Cu<sub>2</sub>InScO<sub>4</sub> (P-6m2, #187), 2 + 2 superlattice by DFT-PBEsol -> orientation-averaged phonon thermal conductivity at room temperature 15.60 W m⁻¹ K⁻¹, κ<sub>L</sub> (⊥ c, 300 K) 15.10 W m⁻¹ K⁻¹, κ<sub>L</sub>,c(300 K) 16.58 W m⁻¹ K⁻¹, κ<sub>l</sub>,avg (300 K, no isotope scattering) 15.83 W m⁻¹ K⁻¹
alpha-quartz SiO<sub>2</sub>, at 12 GPa by PET-OMat-S (machine-learned potential) -> orientation-averaged phonon thermal conductivity at room temperature 14.91 W m⁻¹ K⁻¹, κ<sub>L</sub> (⊥ c, 300 K) 10.52 W m⁻¹ K⁻¹, κ<sub>L</sub>,c(300 K) 23.70 W m⁻¹ K⁻¹, κ<sub>l</sub>,avg (300 K, no isotope scattering) 14.97 W m⁻¹ K⁻¹; vs experimental value: SiO2 (P3221) at ambient pressure: thermal conductivity 7.2 W/(m K) (in the basal plane, 295 K, lock-in micro-thermography); SiO2 (quartz, P3121) at ambient pressure: thermal conductivity 7.6 W/(m K) (293 K), thermal conductivity 11.1 W/(m K) (single crystal, along c, 311 K, high vacuum apparatus)
CdMg<sub>5</sub>Se<sub>6</sub> (P31m, #157) by DFT-r2SCAN -> orientation-averaged phonon thermal conductivity at room temperature 8.499 W m⁻¹ K⁻¹, κ<sub>L</sub> (⊥ c, 300 K) 7.904 W m⁻¹ K⁻¹, κ<sub>L</sub>,c(300 K) 9.688 W m⁻¹ K⁻¹, κ<sub>l</sub>,avg (300 K, no isotope scattering) 8.915 W m⁻¹ K⁻¹
HgGa4As4Se (R3m) by DFT-PBEsol (remark: doubtful) -> orientation-averaged phonon thermal conductivity at room temperature 3.910 W m⁻¹ K⁻¹, κ<sub>L</sub>,c(300 K) 1.150 W m⁻¹ K⁻¹, κ<sub>l</sub>,avg (300 K, no isotope scattering) 3.961 W m⁻¹ K⁻¹
GaIn<sub>2</sub>LuN<sub>4</sub> (P3m1, #156) by DFT-PBEsol (remark: doubtful) -> orientation-averaged phonon thermal conductivity at room temperature 37.20 W m⁻¹ K⁻¹, κ<sub>L</sub> (⊥ c, 300 K) 44.37 W m⁻¹ K⁻¹, κ<sub>L</sub>,c(300 K) 22.85 W m⁻¹ K⁻¹, κ<sub>l</sub>,avg (300 K, no isotope scattering) 37.66 W m⁻¹ K⁻¹
RhNaCs<sub>2</sub>Cl<sub>6</sub> (Fm-3m, #225) by DFT-r2SCAN -> orientation-averaged phonon thermal conductivity at room temperature 0.835 W m⁻¹ K⁻¹, κ<sub>l</sub>,avg (300 K, no isotope scattering) 0.837 W m⁻¹ K⁻¹
chalcopyrite ZnSnP2 (I-42d), +0.8% biaxial strain in the (100) plane by PET-OMat-S+D3(BJ) (machine-learned potential) -> orientation-averaged phonon thermal conductivity at room temperature 38.44 W m⁻¹ K⁻¹, κ<sub>L</sub> (⊥ c, 300 K) 38.14 W m⁻¹ K⁻¹, κ<sub>L</sub>,c(300 K) 39.04 W m⁻¹ K⁻¹, κ<sub>l</sub>,avg (300 K, no isotope scattering) 44.32 W m⁻¹ K⁻¹; vs experimental value: unstrained ZnSnP2 (I-42d): thermal conductivity 4.2 W/(m K) (polycrystal, 300 K, flash thermal diffusivity)
ordered Cd<sub>0.5</sub>Zn<sub>0.5</sub>O (P-4m2, #115) by PET-MAD-S 1.6 (machine-learned potential) -> orientation-averaged phonon thermal conductivity at room temperature 20.51 W m⁻¹ K⁻¹, κ<sub>L</sub> (⊥ c, 300 K) 23.40 W m⁻¹ K⁻¹, κ<sub>L</sub>,c(300 K) 14.73 W m⁻¹ K⁻¹, κ<sub>l</sub>,avg (300 K, no isotope scattering) 21.86 W m⁻¹ K⁻¹
ordered Zn<sub>0.2</sub>Hg<sub>0.8</sub>Te (R3m, #160) by PET-MAD-S 1.6 (machine-learned potential) -> orientation-averaged phonon thermal conductivity at room temperature 0.979 W m⁻¹ K⁻¹, κ<sub>L</sub> (⊥ c, 300 K) 1.046 W m⁻¹ K⁻¹, κ<sub>l</sub>,avg (300 K, no isotope scattering) 0.983 W m⁻¹ K⁻¹
vacancy-ordered double perovskite PtCs<sub>2</sub>Cl<sub>6</sub>, at 1 GPa by PET-OMat-S (machine-learned potential) -> orientation-averaged phonon thermal conductivity at room temperature 0.667 W m⁻¹ K⁻¹, κ<sub>l</sub>,avg (300 K, no isotope scattering) 0.671 W m⁻¹ K⁻¹
w-BAs by DFT-r2SCAN -> orientation-averaged phonon thermal conductivity at room temperature 1070 W m⁻¹ K⁻¹, κ<sub>L</sub> (⊥ c, 300 K) 1155 W m⁻¹ K⁻¹, κ<sub>L</sub>,c(300 K) 900.1 W m⁻¹ K⁻¹, κ<sub>l</sub>,avg (300 K, no isotope scattering) 1234 W m⁻¹ K⁻¹; vs experimental value: BAs (F-43m): thermal conductivity 1500 W/(m K) (295 K, nanosecond TDTR), thermal conductivity 1160 W/(m K) (295 K, time-domain thermoreflectance); BAs (cubic, F-43m): thermal conductivity 1300 W/(m K)
cubic BaCl<sub>2</sub> (Fm-3m, #225) by PET-MAD-S 1.6 (machine-learned potential) -> orientation-averaged phonon thermal conductivity at room temperature 3.236 W m⁻¹ K⁻¹, κ<sub>l</sub>,avg (300 K, no isotope scattering) 3.268 W m⁻¹ K⁻¹
Zn<sub>3</sub>Se<sub>2</sub>Te (I-4m2, #119) by PET-OMat-S+D3(BJ) (machine-learned potential) (remark: doubtful) -> orientation-averaged phonon thermal conductivity at room temperature 10.72 W m⁻¹ K⁻¹, κ<sub>L</sub> (⊥ c, 300 K) 11.87 W m⁻¹ K⁻¹, κ<sub>l</sub>,avg (300 K, no isotope scattering) 11.12 W m⁻¹ K⁻¹
wurtzite CdSe (P6<sub>3</sub>mc, #186), -1% biaxial strain in the (10-10) plane by PET-OMat-S (machine-learned potential) -> orientation-averaged phonon thermal conductivity at room temperature 8.272 W m⁻¹ K⁻¹, κ<sub>L</sub> (⊥ c, 300 K) 8.177 W m⁻¹ K⁻¹, κ<sub>L</sub>,c(300 K) 8.461 W m⁻¹ K⁻¹, κ<sub>l</sub>,avg (300 K, no isotope scattering) 8.466 W m⁻¹ K⁻¹; vs experimental value: CdSe (hexagonal, P63mc): thermal conductivity 6.9 W/(m K) (single crystal, along c, undoped); unstrained CdSe (P63mc): thermal conductivity 7.498 W/(m K) (295 K, photopyroelectric diffusivity and effusivity); unstrained CdSe (hexagonal, point group 6mm, P63mc): thermal conductivity 6.2 W/(m K) (single crystal, in the basal plane, 293 K)
AlBN<sub>2</sub> (P3m1, #156), -1% biaxial strain in the (0001) plane by PET-MAD-S 1.6 (machine-learned potential) -> orientation-averaged phonon thermal conductivity at room temperature 41.13 W m⁻¹ K⁻¹, κ<sub>L</sub> (⊥ c, 300 K) 36.98 W m⁻¹ K⁻¹, κ<sub>L</sub>,c(300 K) 49.41 W m⁻¹ K⁻¹, κ<sub>l</sub>,avg (300 K, no isotope scattering) 41.63 W m⁻¹ K⁻¹
ordered Mg<sub>0.5</sub>Zn<sub>0.5</sub>O (C2/m, #12), at 10 GPa by PET-MAD-S 1.6 (machine-learned potential) -> orientation-averaged phonon thermal conductivity at room temperature 13.21 W m⁻¹ K⁻¹, κ<sub>l</sub>,avg (300 K, no isotope scattering) 13.56 W m⁻¹ K⁻¹
PtSnS<sub>4</sub> (P3m1, #156), 1 + 1 superlattice by r2SCAN+D3(BJ) -> orientation-averaged phonon thermal conductivity at room temperature 36.38 W m⁻¹ K⁻¹, κ<sub>L</sub> (⊥ c, 300 K) 53.82 W m⁻¹ K⁻¹, κ<sub>L</sub>,c(300 K) 1.523 W m⁻¹ K⁻¹, κ<sub>l</sub>,avg (300 K, no isotope scattering) 37.55 W m⁻¹ K⁻¹
CuAu-ordered AlGaN2 (P-4m2), 1 + 1 superlattice by DFT-r2SCAN -> orientation-averaged phonon thermal conductivity at room temperature 149.5 W m⁻¹ K⁻¹, κ<sub>L</sub> (⊥ c, 300 K) 164.4 W m⁻¹ K⁻¹, κ<sub>l</sub>,avg (300 K, no isotope scattering) 160.3 W m⁻¹ K⁻¹
BiBaO<sub>2</sub>Cl (Cmcm, #63) by PET-MAD-S 1.6 (machine-learned potential) -> orientation-averaged phonon thermal conductivity at room temperature 3.417 W m⁻¹ K⁻¹, κ<sub>l</sub>,avg (300 K, no isotope scattering) 3.426 W m⁻¹ K⁻¹
15R-ZnS (R3m, #160) by PET-MAD-S 1.6 (machine-learned potential) -> orientation-averaged phonon thermal conductivity at room temperature 33.71 W m⁻¹ K⁻¹, κ<sub>L</sub> (⊥ c, 300 K) 35.35 W m⁻¹ K⁻¹, κ<sub>l</sub>,avg (300 K, no isotope scattering) 37.48 W m⁻¹ K⁻¹; vs experimental value: ZnS (wurtzite, P63mc): thermal conductivity 27 W/(m K) (in the basal plane); ZnS (zincblende, F-43m): thermal conductivity 0.26 W/(cm K) (300 K)
2H-WS<sub>2</sub>, -1.5% uniaxial strain along [1-100] by PET-OMAD-S+D3(BJ) (machine-learned potential) -> orientation-averaged phonon thermal conductivity at room temperature 130.6 W m⁻¹ K⁻¹, κ<sub>L</sub> (⊥ c, 300 K) 192.3 W m⁻¹ K⁻¹, κ<sub>L</sub>,c(300 K) 7.241 W m⁻¹ K⁻¹, κ<sub>l</sub>,avg (300 K, no isotope scattering) 173.0 W m⁻¹ K⁻¹; vs experimental value: unstrained WS2 (P63/mmc): thermal conductivity 53 W/(m K) (bilayer), thermal conductivity 124 W/(m K) (in the basal plane, 295 K), thermal conductivity 2.9 W/(m K) (along c, 295 K, frequency-domain thermoreflectance)
Al<sub>2</sub>InP<sub>2</sub>Sb (I-4m2, #119), at 4 GPa by PET-OMat-S (machine-learned potential) -> orientation-averaged phonon thermal conductivity at room temperature 21.63 W m⁻¹ K⁻¹, κ<sub>L</sub> (⊥ c, 300 K) 24.85 W m⁻¹ K⁻¹, κ<sub>l</sub>,avg (300 K, no isotope scattering) 21.81 W m⁻¹ K⁻¹
BN (P-6m2, #187), at 1.5 GPa by rev-vdW-DF2 (remark: doubtful: two programs disagree under rev-vdW-DF2) -> orientation-averaged phonon thermal conductivity at room temperature 255.4 W m⁻¹ K⁻¹, κ<sub>L</sub> (⊥ c, 300 K) 378.9 W m⁻¹ K⁻¹, κ<sub>L</sub>,c(300 K) 8.474 W m⁻¹ K⁻¹, κ<sub>l</sub>,avg (300 K, no isotope scattering) 308.9 W m⁻¹ K⁻¹; vs experimental value: BN (P63/mmc) at ambient pressure: thermal conductivity 4.8 W/(m K) (along c, 295 K, time-domain thermoreflectance); BN (hexagonal) at ambient pressure: thermal conductivity 0.62 W/(cm K), or 62 W/(m K) (in the basal plane, 293 K, pyrolytic (CVD), turbostratic); BN (zinc blende, F-43m) at ambient pressure: thermal conductivity 7.4 W/(cm K) (300 K, highest experimentally achieved)
ordered Ga<sub>0.2</sub>Al<sub>0.8</sub>N (I4/m, #87) by DFT-PBEsol (remark: doubtful: two programs disagree under PBEsol) -> orientation-averaged phonon thermal conductivity at room temperature 28.03 W m⁻¹ K⁻¹, κ<sub>L</sub> (⊥ c, 300 K) 28.37 W m⁻¹ K⁻¹, κ<sub>L</sub>,c(300 K) 27.34 W m⁻¹ K⁻¹, κ<sub>l</sub>,avg (300 K, no isotope scattering) 28.20 W m⁻¹ K⁻¹
RhNaSe<sub>2</sub> (R3m, #160) by DFT-r2SCAN -> orientation-averaged phonon thermal conductivity at room temperature 5.135 W m⁻¹ K⁻¹, κ<sub>L</sub> (⊥ c, 300 K) 6.958 W m⁻¹ K⁻¹, κ<sub>L</sub>,c(300 K) 1.489 W m⁻¹ K⁻¹, κ<sub>l</sub>,avg (300 K, no isotope scattering) 5.198 W m⁻¹ K⁻¹
YCsS<sub>2</sub> (P6<sub>3</sub>/mmc, #194) by PET-OMat-S (machine-learned potential) -> orientation-averaged phonon thermal conductivity at room temperature 3.192 W m⁻¹ K⁻¹, κ<sub>L</sub> (⊥ c, 300 K) 3.693 W m⁻¹ K⁻¹, κ<sub>L</sub>,c(300 K) 2.189 W m⁻¹ K⁻¹, κ<sub>l</sub>,avg (300 K, no isotope scattering) 3.198 W m⁻¹ K⁻¹
CdSiP2 (I-42d), -1.5% biaxial strain in the (001) plane by PET-OMat-S (machine-learned potential) -> orientation-averaged phonon thermal conductivity at room temperature 12.74 W m⁻¹ K⁻¹, κ<sub>L</sub> (⊥ c, 300 K) 13.05 W m⁻¹ K⁻¹, κ<sub>L</sub>,c(300 K) 12.12 W m⁻¹ K⁻¹, κ<sub>l</sub>,avg (300 K, no isotope scattering) 13.13 W m⁻¹ K⁻¹; vs experimental value: unstrained CdSiP2 (I-42d): thermal conductivity 13.6 W/(m K) (295 K); unstrained CdSiP2 (chalcopyrite, I-42d): thermal conductivity 13.6 W/(m K) (single crystal)
Ga2AlNP2 (I-4m2), +1.5% uniaxial strain along [001] by PET-OMAD-S+D3(BJ) (machine-learned potential) -> orientation-averaged phonon thermal conductivity at room temperature 27.00 W m⁻¹ K⁻¹, κ<sub>L</sub> (⊥ c, 300 K) 29.85 W m⁻¹ K⁻¹, κ<sub>l</sub>,avg (300 K, no isotope scattering) 27.54 W m⁻¹ K⁻¹
ordered AlP<sub>0.5</sub>As<sub>0.25</sub>Sb<sub>0.25</sub> (Amm2, #38), -1.5% biaxial strain in the (001) plane by PET-OMat-S+D3(BJ) (machine-learned potential) -> orientation-averaged phonon thermal conductivity at room temperature 24.87 W m⁻¹ K⁻¹, κ<sub>l</sub>,avg (300 K, no isotope scattering) 25.15 W m⁻¹ K⁻¹
scheelite-type HfSiO<sub>4</sub> by PET-MAD-S 1.6 (machine-learned potential) -> orientation-averaged phonon thermal conductivity at room temperature 14.83 W m⁻¹ K⁻¹, κ<sub>L</sub> (⊥ c, 300 K) 17.43 W m⁻¹ K⁻¹, κ<sub>L</sub>,c(300 K) 9.621 W m⁻¹ K⁻¹, κ<sub>l</sub>,avg (300 K, no isotope scattering) 14.93 W m⁻¹ K⁻¹; vs experimental value: HfSiO4 (I41/amd): thermal conductivity 13.3 W/(m K) (polycrystal, 97.6% dense, 303 K, laser flash and hot disk)
CuAu-ordered InCuSe<sub>2</sub> by PET-OMAD-S (machine-learned potential) -> orientation-averaged phonon thermal conductivity at room temperature 6.256 W m⁻¹ K⁻¹, κ<sub>L</sub> (⊥ c, 300 K) 6.554 W m⁻¹ K⁻¹, κ<sub>L</sub>,c(300 K) 5.660 W m⁻¹ K⁻¹, κ<sub>l</sub>,avg (300 K, no isotope scattering) 6.309 W m⁻¹ K⁻¹; vs experimental value: InCuSe2 (I-42d): thermal conductivity 0.086 W/(cm K) (273 K); InCuSe2 (chalcopyrite, I-42d): thermal conductivity 3.7 W/(m K) (300 K)
ordered In<sub>0.25</sub>Al<sub>0.75</sub>Sb (P3m1, #156) by PET-OMat-S (machine-learned potential) -> orientation-averaged phonon thermal conductivity at room temperature 12.90 W m⁻¹ K⁻¹, κ<sub>L</sub> (⊥ c, 300 K) 14.83 W m⁻¹ K⁻¹, κ<sub>L</sub>,c(300 K) 9.039 W m⁻¹ K⁻¹, κ<sub>l</sub>,avg (300 K, no isotope scattering) 13.06 W m⁻¹ K⁻¹